rhombohedral B4C (R-3m): calculated and measured properties

Young's modulus: expt.: 445 GPa (298 K, average of two sources); 450 GPa (rhombohedral, 293 K); 448 GPa (ceramic, hot pressed) | calculated: r2SCAN+D3 449 GPa; rev-vdW-DF2 418 GPa; rVV10 429 GPa; optB86b-vdW 416 GPa; revTPSS 414 GPa; PBEsol 415 GPa; r2SCAN0 467 GPa; LAK 461 GPa; PBE0 452 GPa; HSE06 451 GPa; optB88-vdW 425 GPa; PBE 420 GPa; r2SCAN 446 GPa; LDA 428 GPa
Lattice thermal conductivity at 300 K: expt.: 29 W/(m K) (thermal conductivity, ceramic, hot pressed); 27 W/(m K) (thermal conductivity, ceramic, 298 K, typical recommended value); 28.8 W/(m K) (thermal conductivity, ceramic, 298 K) | calculated: r2SCAN 170 W/(m K)
Cohesive energy: expt.: 3020 kJ/mol, or 6.26 eV per atom; 6.36 eV per atom (rhombohedral, atomization energy from thermochemical data at 298 K) | calculated: RPA, on the r2SCAN structure 5.95 eV/atom; r2SCAN 6.52 eV/atom; diffusion Monte Carlo on cohesion (with LDA's fixed nodes) 6.36 eV/atom; r2SCAN+rVV10 6.63 eV/atom; diffusion Monte Carlo, on the r2SCAN structure 6.39 eV/atom; AFQMC, on the r2SCAN structure 6.34 eV/atom
Poisson's ratio: expt.: 0.21 (298 K, approximate value); 0.164 (polycrystal, from ultrasonic wave speeds) | calculated: optB88-vdW 0.186; vdW-DF-cx 0.2; RPBE 0.184; PBE0 0.186; optB86b-vdW 0.194; BEEF-vdW 0.185; PBE+D3 0.194; MS2 0.186; LDA 0.206; r2SCAN 0.181; PBE 0.191; HSE06 0.187; PBEsol 0.204; HSEsol 0.193
Band gap: expt.: 2.0 eV (icosahedral); 2.09 eV (boron carbide, exact stoichiometry not stated; later revised value) | calculated: PBEsol 1.46 eV; HSE06, on the r2SCAN structure 2.53 eV; r2SCAN with spin-orbit coupling, on the r2SCAN structure 1.79 eV; PBE0 3.24 eV; PBE 1.52 eV; r2SCANh 2.43 eV; vdW-DF2 1.74 eV; revPBE 1.44 eV; SCAN 1.90 eV; rVV10 1.58 eV; HSE06 2.53 eV; RPBE 1.53 eV; optB88-vdW 1.61 eV; LDA 1.46 eV
Bulk modulus: expt.: 248 GPa | calculated: BLYP 215 GPa; RPA, on the r2SCAN structure 234 GPa; PBE 226 GPa; vdW-DF2 214 GPa; vdW-DF-cx 227 GPa; PBEsol 233 GPa; PET-OMAD, Reuss's bound at 300 K, on a structure that the potential relaxed and DFT didn't 206 GPa; PBE+D3 232 GPa; HSEsol 244 GPa; RPBE 218 GPa; HSE06 240 GPa; r2SCAN, Reuss's bound at 300 K 225 GPa; AM05 232 GPa; r2SCAN 234 GPa